Calculated properties

compound & symmetry & case & measured & theory & remark & result \\
\hline
orthorhombic Cu3Co & Pmm2 & - & - & PET-OMat-S (machine-learned potential) & - & B_0 155 GPa \\
trigonal Cd3SSeTe & P3m1 & biaxial ε_∥ = -1%, (11-20) plane & - & GGA-PBEsol & - & V/N 28.7 Å3/atom \\
trigonal Sc2Y2La2O9 & P3m1 & - & - & MACE-MPA-0 (machine-learned potential) & doubtful: the cell is unstable against strain in DFT & C11 138.0 GPa; C12 185.5 GPa; C13 91.66 GPa; C33 156.1 GPa; C44 43.10 GPa \\
orthorhombic GaB3N2As2 & Pmm2 & at a pressure of 2 GPa & - & DFT-LDA & - & theoretical E_g (direct) 1.054 eV \\
zinc-blende GaBi & F-43m & -1.6% uniaxial strain along [001] & - & WC & - & theoretical electronic band gap 0.00 eV \\
SnO & - & free-standing 2D crystal & - & GGA-PBE & doubtful & direction-averaged hole mass m_h (harmonic mean) 5.474 m_e \\
tetragonal Ga2Sc2Mg & P4/mbm & biaxial ε_∥ = +1.5%, (001) plane & unstrained Ga2Sc2Mg (P4/mbm): volume = 20.07 Å³/atom (293 K, diffraction) & r2SCAN meta-GGA & - & V/N 20.1 Å3/atom \\
MgGeO2 & P4/nmm & - & - & r2SCAN meta-GGA & - & theoretical E_g (direct) 1.325 eV \\
orthorhombic PtRhMo2 & Pmm2 & biaxial ε_∥ = -1.6%, (100) plane & - & RPBE & - & electronic density of states near the Fermi level (within about 0.2 eV) 0.815 states/eV per atom \\
wurtzite InN & P63mc & - & band gap = 0.7 eV (approximate) & HSE06 hybrid DFT & - & theoretical electronic band gap 0.38 eV \\
monoclinic CdV3TmO8 & Cc & - & - & PBE+U & - & enthalpy of formation -2.64 eV/atom \\
NbIr3 & Pm-3m & - & - & r2SCAN meta-GGA & - & electronic density of states near the Fermi level (within about 0.2 eV) 0.347 states/eV per atom; Fermi-surface average of v_F 6.492 10⁵ m/s; Voigt–Reuss–Hill shear modulus 217.8 GPa; E_VRH 535.9 GPa; C11 554.3 GPa; C12 219.1 GPa \\
orthorhombic TiWO4 & Cmmm & - & - & GGA-PBE & - & minimum optical phonon frequency ω_min at the Γ point (imaginary modes negative) 141.7 cm^-1 \\
monoclinic CSi3O8 & C2 & - & - & GGA-PBE & doubtful: it includes the strain energy of another functional's geometry & enthalpy of formation -2.18 eV/atom \\
α-Ta2C & P-3m1 & biaxial ε_∥ = -0.5%, (0001) plane & - & PET-MAD-S 1.6 (machine-learned potential) & - & minimum optical phonon frequency ω_min at the Γ point (imaginary modes negative) 110.9 cm^-1 \\
TaSbO5 & I4mm & - & - & SCAN & - & theoretical E_g (direct) 2.384 eV \\
tetragonal HfTiCrN3 & I4mm & sheared by +4.5% between the [110] and [001] axes & - & CHGNet 0.3.0 (machine-learned potential) & - & strain energy E_s 2.818 meV/atom; σ_shear 2.000 GPa \\
tetragonal MoTi2HfN4 & P4/mmm & - & - & r2SCAN meta-GGA & - & electronic density of states near the Fermi level (within about 0.2 eV) 0.472 states/eV per atom \\
Sr2SbNbO6 & Pmm2 & - & - & GGA-PBEsol & - & V/N 15.9 Å3/atom \\
orthorhombic Rh5Gd2C4 & Fmmm & - & - & PBE+U & - & unit-cell parameter a 5.332 Å; length of lattice vector b 10.36 Å; c-axis length 10.70 Å \\
WGeSi & I4mm & -3% biaxial strain in the (001) plane & - & GGA-PBEsol & - & perpendicular strain ε_⊥ along the (001) normal 1.552 % \\
cubic CdY & Pm-3m & - & volume = 25.72 Å³/atom (diffraction) & GGA-PBEsol & - & V/N 25.1 Å3/atom \\
NaCl-type TlI & - & - & TlI (Cmcm): bulk modulus = 17.1 GPa & rev-vdW-DF2 & - & B_0 17 GPa \\
hexagonal AlHf4C3 & P63/mmc & - & - & PET-OMAD-S (machine-learned potential) & - & V/N 14.3 Å3/atom \\